Formula, Space group, Case, Functional, Net moment [μB per atom], measured
hexagonal MnCoGe, "P63/mmc, No. 194", ε_biax = -2% in the (0001) plane, DFT-PBEsol, 0.91, "MnCoGe (hexagonal Ni2In-type, P63/mmc): saturation moment per atom = 0.9267 μB (literature measurement)"
tetragonal La2FeAlO6, "I4/m, No. 87", ε_biax = +3% in the (110) plane, LAK, 0.50, -